Calculated properties

- rhombohedral Ba₃In₄O₉ (R3̄, #148): MACE-MPA-0 (machine-learned potential) formation energy per atom -2.1 eV/atom
- trigonal K₂PdF₆ (P3̄m1, #164): GGA-PBEsol formation energy per atom -2.1 eV/atom [expt.: formation enthalpy = -2.349 eV per atom (at 298 K, by solution calorimetry)]
- SrPtAs (I41md): AM05 formation energy per atom -1.0 eV/atom
- ScHf4Cu (P4/mmm): PET-MAD-S 1.6 (machine-learned potential) formation energy per atom 0.0 eV/atom